SnPt₂S₄Se₂ in P3m1, #156 (+3% uniaxial strain along [1-100]) was studied in HSE06+D3(BJ), where its volume equals 19 Å³/atom.

Measurements on As2Te3 (monoclinic, C2/m) find a density of 6.25 g/cm³. Within rVV10, As₂Te₃ in Pnma, #62 is found to have a density of 5.589 g/cm³, a mean distance to the nearest neighbour of 2.762 Å, a lattice constant a of 13.67 Å, a lattice constant b of 4.094 Å, a lattice constant c of 11.31 Å and a mean distance from the Te site to its first shell of neighbours of 2.801 Å.

Within rigid-ion Morse (force field), Mg2ZrO4 in Imma is found to have a shear modulus (Hill average) of 61.00 GPa, a Young's modulus (Hill average) of 160.5 GPa, a Poisson's ratio (Hill average) of 0.316, a longitudinal speed of sound in a polycrystal of 7.503 km/s, a transverse speed of sound in a polycrystal of 3.893 km/s and an elastic Debye temperature of 566.4 K.

Measurements on unstrained AlPO4 (phase not stated) find an optical gap of 8.1 eV. Within N12-SX, cristobalite-type AlPO₄ in I-4, #82 (+0.75% uniaxial strain along [100]) is found to have a theoretical band gap of 7.7 eV.

Within optB88-vdW, CuSn₂GaO₄ in C2/m, #12 (+2% uniaxial strain along [001]) is found to have an energy relative to the unstrained cell of 2.577 meV/atom and a uniaxial stress, positive in tension of 2.755 GPa.

V₂TiSiC₄ in P3m1, #156 (+0.75% uniaxial strain along [0001]) was studied in MS-PBEl, where its density of states within about 0.2 eV of the Fermi level equals 0.456 states/eV per atom, its energy relative to the unstrained cell equals 0.520 meV/atom and its uniaxial stress, positive in tension equals 1.850 GPa.

Within PET-MAD-S 1.6 (machine-learned potential), Mg₂GaSn in I4/mmm, #139 is found to have an elastic constant C44 of 9.89 GPa, a Poisson's ratio (Hill average) of 0.349, a longitudinal speed of sound in a polycrystal of 3.820 km/s, a transverse speed of sound in a polycrystal of 1.838 km/s and an elastic Debye temperature of 223.8 K.

Cd₄SbAsCl₂ in I-4, #82 was studied in r2SCAN+SOC, where its theoretical band gap equals 0.8 eV.

Sb₄AlN₅ in R3m, #160 was studied in r2SCAN+D3(BJ), where its energy of formation equals 0.3 eV/atom.

Within LDA, Ca₂LaNbO₆ in R-3, #148 (remark: doubtful: it includes the strain energy of another functional's geometry) is found to have an energy of formation of -3.4 eV/atom.

Within HSE06, Sc₂PbZrO₆ in R3, #146 is found to have a theoretical smallest direct gap of 4.355 eV, a shear modulus (Hill average) of 66.95 GPa, a Young's modulus (Hill average) of 175.4 GPa, an elastic constant C11 of 281.2 GPa, an elastic constant C12 of 138.9 GPa and an elastic constant C13 of 91.28 GPa.

Within HSE06, ordered InSe₀.₅S₀.₅ in R3m, #160 is found to have a volume of 25 Å³/atom.

YRuZn2 in I4/mmm was studied in optB88-vdW, where its volume equals 17 Å³/atom.

ordered Sc₀.₅In₀.₅WN₃ in Pm, #6 (-3% biaxial strain in the (100) plane) was studied in PBEsol, where its lowest optical phonon at the zone centre (negative if imaginary) equals 52.35 cm⁻¹.

Within r2SCAN, Sr2Zn3 in P-3m1 is found to have an energy of formation of -0.2 eV/atom.

PNO in Cc, #9 (+3% biaxial strain in the (001) plane, other dimensions held) was studied in r2SCAN, where its energy relative to the unstrained cell equals 6.294 meV/atom and its mean in-plane stress, positive in tension equals 3.124 GPa.

MgAuAs in P6₃mc, #186 was studied in AM05, where its density of states within about 0.2 eV of the Fermi level equals 0.199 states/eV per atom.

Within r2SCAN, HgAl₂Se₄ in P-42m, #111 is found to have a lowest optical phonon at the zone centre (negative if imaginary) of 46.65 cm⁻¹.

BaTcN₃ in Cmcm, #63 was studied in PBEsol (remark: doubtful: the average over energy may be far from the value at the Fermi level itself, and can even change the other way), where its density of states within about 0.2 eV of the Fermi level equals 0.345 states/eV per atom.

Within r2SCAN, KLi₂Sb in R3m, #160 is found to have an energy of formation of -0.7 eV/atom.

Within HSE06, Ba₂Bi₂O₅ in Ima2, #46 is found to have a theoretical band gap of 2.7 eV.

Within SevenNet-l3i5 (machine-learned potential), NaLuAs₂O₆ in R3, #146 (remark: without LO-TO splitting) is found to have a top optical phonon of 757 cm-1.

Ca₂AuO₂I in R-3m, #166 was studied in PBEsol, where its lowest optical phonon at the zone centre (negative if imaginary) equals 57.19 cm⁻¹, its mean electronic relative permittivity equals 4.779, its mean lattice thermal conductivity at 300 K equals 4.320 W/(m K), its lattice thermal conductivity across the c axis at 300 K equals 5.074 W/(m K), its lattice thermal conductivity along the c axis at 300 K equals 2.810 W/(m K) and its mean lattice thermal conductivity at 300 K with a single isotope of each element equals 4.349 W/(m K).

Within r2SCAN, Ca₂Rh₃Ni₂B₄ in Fmmm, #69 is found to have an energy of formation of -0.5 eV/atom.

Within rVV10, C₃BrN in P2₁/m, #11 is found to have a volume of 18 Å³/atom.

MgRh2NiC in P4/mmm was studied in MACE-MPA-0 (machine-learned potential), where its volume equals 12 Å³/atom.

Within LAK, ordered KMgAs₀.₅P₀.₅ in P4mm, #99 (1 + 1 superlattice) (remark: doubtful) is found to have a hole mass (harmonic mean over directions) of 0.771 m_e.

CdSiF₆ in Fm-3m, #225 was studied in PBEsol, where its lowest optical phonon at the zone centre (negative if imaginary) equals -60.01 cm⁻¹, its mean electronic relative permittivity equals 2.007, its long-wavelength refractive index (mean over directions) equals 1.417 and its birefringence (extraordinary less ordinary index) equals 0.000.

Within HISS, AuCNS in Pnnm, #58 is found to have a mean electron mass of 0.94 m_e.

Within r2SCAN, K4SnGeSe2Te2 in Pm is found to have a lowest optical phonon at the zone centre (negative if imaginary) of 34.01 cm⁻¹, a mean electronic relative permittivity of 5.889 and a long-wavelength refractive index (mean over directions) of 2.427.

In the lab, LaAg3Al2 (P6/mmm) shows a volume of 20.21 Å³/atom (diffraction). Within HSE06, LaAg₃Al₂ in P6/mmm, #191 is found to have a volume of 20 Å³/atom.

Within LDA, ordered CaAl₃.₅Ga₀.₅O₇ in P1, #1 (remark: doubtful: it includes the strain energy of another functional's geometry) is found to have an energy of formation of -3.2 eV/atom.